Computed values

Compound; Symmetry; Functional; Incompressibility [GPa]; experiment
Na2ZnH4; I-42d; PBE; 20; -
TlAlCrF7; Cmcm; r²SCAN+rVV10; 55; -
CoRuP; F-43m; r2SCAN; 222; -
MnB4; P21/c; PBE; 275; bulk modulus = 254 GPa (monoclinic, Peierls-distorted, synchrotron powder X-ray diffraction in diamond anvil cell)